Calculated properties

formula & symmetry & case & experiment & method & remark & result \\
\hline
BaSrNb2O6 & P4/mmm & - & - & MACE-MPA-0 (machine-learned potential) & - & elastic constant C44 54.15 GPa; Poisson's ratio (Hill average) 0.306; longitudinal speed of sound in a polycrystal 6.553 km/s; transverse speed of sound in a polycrystal 3.464 km/s; elastic Debye temperature 479.2 K \\
Ga2Al3P4As & R3m & - & - & PET-MAD-S 1.6 (machine-learned potential) & - & elastic constant C44 40.49 GPa; Poisson's ratio (Hill average) 0.249; Vickers hardness (empirical estimate) 6.972 GPa; longitudinal speed of sound in a polycrystal 6.441 km/s; transverse speed of sound in a polycrystal 3.723 km/s; elastic Debye temperature 446.7 K \\
wurtzite InAs & P6_3mc & - & InAs (F-43m): Poisson's ratio 0.3, Knoop hardness 4.22 GPa, longitudinal speed of sound 4.2 km/s, transverse speed of sound 2.35 km/s, Debye temperature 249 K (bulk value) & PBE & - & elastic constant C44 20.37 GPa; Poisson's ratio (Hill average) 0.285; Vickers hardness (empirical estimate) 3.680 GPa; longitudinal speed of sound in a polycrystal 3.901 km/s; transverse speed of sound in a polycrystal 2.141 km/s; elastic Debye temperature 229.6 K \\
MoSiC2 & P6_3mc & - & - & PET-OMat-S (machine-learned potential) & - & elastic constant C44 59.65 GPa \\
V6AlSiC4 & P-6m2 & - & - & PET-OMat-S (machine-learned potential) & - & elastic constant C44 165.2 GPa \\
InAgO & P4/mmm & - & - & PBE & - & elastic constant C44 5.01 GPa \\
HfV4C3 & P6_3/mmc & - & - & PET-MAD-S 1.6 (machine-learned potential) & - & elastic constant C44 9.48 GPa; Poisson's ratio (Hill average) 0.420 \\
Au & Fm-3m & - & C44 42.3 GPa & PBEsol & - & elastic constant C44 37.66 GPa \\
ordered In0.5Ga0.5Sb & P3m1 & - & - & LDA & doubtful & elastic constant C44 20.98 GPa; Poisson's ratio (Hill average) 0.291; Vickers hardness (empirical estimate) 3.651 GPa; longitudinal speed of sound in a polycrystal 3.787 km/s; transverse speed of sound in a polycrystal 2.056 km/s; elastic Debye temperature 217.2 K \\
Cd2ZnSe3 & P3m1 & - & - & PET-OMAD-S (machine-learned potential) & - & elastic constant C44 15.89 GPa; Poisson's ratio (Hill average) 0.347; longitudinal speed of sound in a polycrystal 3.749 km/s; transverse speed of sound in a polycrystal 1.815 km/s; elastic Debye temperature 204.6 K \\
fcc Ru & - & - & Ru (P63/mmc): longitudinal speed of sound 6728 m/s (polycrystal, 293 K); Ru (hcp, P63/mmc): Poisson's ratio 0.25, transverse speed of sound 3740 m/s; Ru (hexagonal, P63/mmc): Debye temperature 600 K (approximate) & PBE & - & elastic constant C44 239.6 GPa; Poisson's ratio (Hill average) 0.249; longitudinal speed of sound in a polycrystal 6.716 km/s; transverse speed of sound in a polycrystal 3.882 km/s; elastic Debye temperature 534.8 K \\
MgGeN2 & P-6m2 & - & - & PET-OMat-S (machine-learned potential) & - & elastic constant C44 133.2 GPa \\
Pb5C4Ge & P3m1 & - & - & PET-OMAD-S (machine-learned potential) & - & elastic constant C44 19.08 GPa; Poisson's ratio (Hill average) 0.346; longitudinal speed of sound in a polycrystal 3.359 km/s; transverse speed of sound in a polycrystal 1.628 km/s; elastic Debye temperature 199.0 K \\
ordered Sn0.375Si0.625 & P-43m & - & - & LDA & - & elastic constant C44 57.66 GPa \\
CSi5 & P3m1 & - & - & PET-MAD-S 1.6 (machine-learned potential) & - & elastic constant C44 60.76 GPa \\
ZnHgSeTe & P3m1 & on the lattice of CdHgSeTe & - & PET-OMat-S (machine-learned potential) & - & elastic constant C44 14.26 GPa; Poisson's ratio (Hill average) 0.271; longitudinal speed of sound in a polycrystal 2.657 km/s; transverse speed of sound in a polycrystal 1.490 km/s; elastic Debye temperature 153.2 K \\
In3Sb2As & I-4m2 & - & - & PET-OMAD-S (machine-learned potential) & - & elastic constant C44 29.31 GPa; Poisson's ratio (Hill average) 0.295; Vickers hardness (empirical estimate) 3.267 GPa; longitudinal speed of sound in a polycrystal 3.624 km/s; transverse speed of sound in a polycrystal 1.955 km/s; elastic Debye temperature 203.8 K \\
Ag6InSn & P4/mmm & - & - & PET-OMat-S (machine-learned potential) & - & elastic constant C44 22.64 GPa; Poisson's ratio (Hill average) 0.420; longitudinal speed of sound in a polycrystal 3.107 km/s; transverse speed of sound in a polycrystal 1.152 km/s; elastic Debye temperature 145.3 K \\
Ge & Pm-3m & at 10 GPa & - & GFN1-xTB (tight binding) & - & elastic constant C44 19.00 GPa \\
ZrTaGe2 & R-3m & - & - & PET-OMat-S (machine-learned potential) & - & elastic constant C44 96.16 GPa; Poisson's ratio (Hill average) 0.350; longitudinal speed of sound in a polycrystal 4.539 km/s; transverse speed of sound in a polycrystal 2.180 km/s; elastic Debye temperature 272.0 K \\
In6GaAlN8 & P3m1 & - & - & GFN1-xTB (tight binding) & - & elastic constant C44 26.71 GPa \\
ordered Sc0.5In0.5N & R-3m & - & - & SevenNet-l3i5 (machine-learned potential) & - & elastic constant C44 84.86 GPa; Poisson's ratio (Hill average) 0.276; longitudinal speed of sound in a polycrystal 6.971 km/s; transverse speed of sound in a polycrystal 3.879 km/s; elastic Debye temperature 556.2 K \\
B1 TaC & - & - & C44 153 GPa (B1, single crystal, ultrasonics), Poisson's ratio 0.24 (experiment of Brown et al. 1966), Debye temperature 616 K (NaCl type, calorimetric) & PBE & - & elastic constant C44 187.1 GPa; Poisson's ratio (Hill average) 0.220; longitudinal speed of sound in a polycrystal 6.605 km/s; transverse speed of sound in a polycrystal 3.959 km/s; elastic Debye temperature 585.4 K \\
ZrNiSi4 & R-3m & - & - & PET-OMat-S (machine-learned potential) & - & elastic constant C44 75.72 GPa \\